First-principles data

1. Be2SnSiSb2As2 (space group P1): HSE06 calculated E_gap 0.74 eV
2. Zr3Pd4Sb4 (space group P1), neutral palladium vacancy (V(Pd)) (site 3 of 4), supercell of 33 atoms: r2SCAN+SOC N(E) within ~0.4 eV of E_F 0.329 states/eV per atom
3. Hf3ZrS8 (space group C2/m), arsenic at the sulfur position (As(S)) (site 4 of 4), 6.25% As substitution: r2SCAN+D3(BJ) lattice parameter a 24.18 Å, b 3.643 Å, unit cell dimension c 6.314 Å, avg. dopant–NN distance (3 neighbors) 2.672 Å, atomic volume change ΔΩ/Ω_0 -0.412 %
4. Fe2Si (space group P-62m): HSE06 net magnetic moment μ 1.52 μB per atom
5. Cd2Hg3Zn2Te7 (space group Cm), neutral Te vacancy (site 3 of 7), 42-atom cell, from the pure elements: r2SCAN E_f 1.82 eV
6. monoclinic Pt3Si: r2SCAN lattice parameter a 7.691 Å, b 7.868 Å, unit cell dimension c 5.393 Å, calculated density 17.06 g/cc, average nearest-neighbour interatomic distance 2.386 Å, mean Si–neighbor distance (6 nearest neighbors) 2.428 Å [measured: a = 7.724, b = 7.767, c = 5.39 Å (on the paper's own axes), density 17.56 g/cm³ (α, low-temperature, GePt3 type)]
7. Sc2SbTe (space group R3m), (11-20)-oriented surface, 4.0 Å thick film: r2SCAN E_surf 0.72 J m⁻²
8. ScRuPtSn (space group I-4m2), Ge substituting for Sn, 1 in 8: HSE06 (remark: doubtful: it includes the strain energy of another functional's geometry) substitution energy E_sub 0.27 eV
9. Fr2NbBr6 (space group Fm-3m), (111)-oriented surface, 12.4 Å thick film: r2SCAN+SOC N(E) within ~0.2 eV of E_F 1.275 states/eV per atom
10. Mg3Y3Ir2Al (space group P31m): vdW-DF3-opt2 N(E) within ~0.4 eV of E_F 0.617 states/eV per atom
11. Hf2MoPt (space group Fm-3m), Zn substituting for Pt, 1 in 8: optB86b-vdW N(E) within ~0.4 eV of E_F 0.454 states/eV per atom
12. CuSiO3 (space group Pmma), tin at the silicon position (Sn(Si)), 12.5% Sn substitution: r2SCAN+rVV10 (remark: not the ground state) lattice parameter a 8.312 Å, b 2.872 Å, unit cell dimension c 4.765 Å, avg. dopant–NN distance (4 neighbors) 1.945 Å, atomic volume change ΔΩ/Ω_0 1.524 %
13. MoRhP (space group Pnma): HSE06 N(E) within ~0.4 eV of E_F 0.254 states/eV per atom
14. MgTaIrZn (space group F-43m), ruthenium at the iridium position (Ru(Ir)), 1 out of 8: r2SCAN+SOC calculated HOMO-LUMO energy gap ΔE_HL 0.000 eV
15. Sr2ZnAsBi (space group P-1), Lu substituting for Sr (3-fold site), 1 in 12: vdW-DF-cx (remark: doubtful: it includes the strain energy of another functional's geometry) substitution energy E_sub 0.89 eV
16. CaCuPd3Zn2 (space group Fmm2): PBEsol V/N 15.6 A^3/atom
17. Gd2CoAl4Ge2 (space group I4/mmm), (100)-oriented surface, 8.2 Å thick film: PET-OMat-S (machine-learned potential) E_surf 1.23 J m⁻²
18. WSi2C3 (space group P3m1): sX-LDA N(E) within ~0.4 eV of E_F 0.252 states/eV per atom
19. AgRa2ReS6 (space group Fm-3m): SCAN (remark: doubtful: it includes the strain energy of another functional's geometry) ΔE_f -0.91 eV per atom
20. Pb5Ge3O11 (space group P3): HSE06 calculated width of the largest electronic gap close to E_F 3.549 eV, calculated HOMO-LUMO energy gap ΔE_HL 3.549 eV [measured: band gap 3.2 eV (single crystal, approximate)]
21. W3MoS2Se6 (space group Cm): GFN1-xTB (tight binding) (remark: doubtful: it relaxed to a cell whose proportions differ from the given one's by over 8%) calculated width of the largest electronic gap close to E_F 1.387 eV, calculated HOMO-LUMO energy gap ΔE_HL 1.387 eV
22. MgCd2Se3 (space group C2/m): HSE06 calculated E_gap 0.83 eV
23. Au4Ag (space group C2/m), (110)-oriented surface, 10.3 Å thick film: PBEsol E_vac − E_F 4.92 eV
24. ScFeAl5 (space group P4/mmm), nickel at the iron position (Ni(Fe)), 1 out of 4: OFR2 substitution energy E_sub -0.83 eV
25. Y2C3N6 (space group C2/m), chlorine at the nitrogen position (Cl(N)) (site 3 of 3), 8.33% Cl substitution: HSE06 d_avg (doped site to nearest atom) 2.817 Å, atomic volume change ΔΩ/Ω_0 20.31 %
26. SiO2 (space group P2_12_12_1), lithium at the silicon position (Li(Si)) (site 1 of 2), 1 out of 8: PBEsol substitution energy E_sub 10.70 eV
27. Ba2Pt4AsP (space group F222): LDA N(E) within ~0.4 eV of E_F 0.406 states/eV per atom
28. Ca2PdAl3 (space group P6_3/mmc): HSE06 N(E) within ~0.4 eV of E_F 0.345 states/eV per atom
29. TaMo6 (space group R-3), (11-20)-oriented surface, 5.9 Å thick film: PBEsol+DMFT max. long-lived d moment (PM state) 0.207 μ_B, maximum instantaneous local moment of a d shell 1.835 μ_B, mass enhancement factor 1.141
30. BaBi2O4 (space group R-3m), sheet, thickness of 2 layers: HISS valence band maximum below the vacuum level 5.26 eV
31. CaIn2SnBi2 (space group Pmc2_1): optB88-vdW N(E) within ~0.4 eV of E_F 0.436 states/eV per atom
32. HfZrB4 (space group P6/mmm), (11-20)-oriented surface, 4.7 Å thick film: r2SCAN+SOC N(E) within ~0.2 eV of E_F 0.360 states/eV per atom